When monoclinic AsSeS (C2/m, monoclinic) is calculated with r2SCAN+rVV10, the average volume per atom is 22.6 A^3/atom.

We ran G0W0 from r2SCAN on Tl4SeI2 (Cmce) (start: r²SCAN) and found that its min. E$_{g}$^dir (G0W0, r2SCAN start) is 1.63 eV and its offset of the smallest direct gap above the band gap in G0W0 starting from r2SCAN is 0.00 eV.

When orthorhombic ZrP$_{2}$ (111) (Pnma, orthorhombic) is calculated with r2SCAN meta-GGA, the WF is 4.27 eV.

When Gd3TcO7 (Cmcm) is calculated with HSE06 hybrid DFT, the theoretical energy gap is 1.67 eV.

When triclinic Ca$_{2}$BiMnO$_{6}$ (P$\bar{1}$, triclinic) is calculated with HSE06 hybrid DFT, the theoretical min. direct gap is 2.05 eV, the mass density is 5.93 g/cm^3 and the decomposition energy (negative if stable) is 62 meV per atom.

We ran r2SCAN meta-GGA on tetragonal PrMnO$_{4}$ (100) (I4$_{1}$/amd, tetragonal) and found that its γ$_{surf}$ is 0.55 J m-2.

When cubic Ti$_{6}$IrGa (201) (Pm$\bar{3}$, cubic) is calculated with r2SCAN meta-GGA, the γ$_{surf}$ is 2.14 J m-2.

We ran HSE06 hybrid DFT on orthorhombic Y$_{3}$GaS$_{6}$ (Cmc2$_{1}$, orthorhombic) and found that its theoretical energy gap is 3.09 eV. Experiment gives it a band gap of 2.88 eV (powder, optical absorption edge).